Computed values

| Formula | Space group | Method | Average volume per atom [Å^3/atom] | measured |
|---|---|---|---|---|
| antifluorite rubidium monoxide | - | DFT-HSE06 | 25.9 | volume 25.52 Å³/atom (diffraction) |
| rock-salt calcium sulfide | - | vdW-DF2 | 24.1 | volume 23.03 Å³/atom (diffraction) |
| BaCuTeF | P4/nmm | r²SCAN0 | 23.0 | - |
| barium manganese fluoride | Cmc2₁ | PBE+D3 | 16.1 | volume 15.93 Å³/atom (245 K, diffraction) |
| matlockite-type SrClF | P4/nmm | AM05 | 19.7 | volume 19.74 Å³/atom (diffraction) |
| cubic titanium hydride | - | r²SCAN+rVV10 | 7.1 | volume 7.42 Å³/atom (diffraction) |
| melilite-type strontium magnesium disilicate | - | DFT (LDA) | 13.2 | volume 13.81 Å³/atom (293 K, diffraction) |
| Pd₂In₃ | P3̄m1 | vdW-DF3-opt2 | 20.1 | - |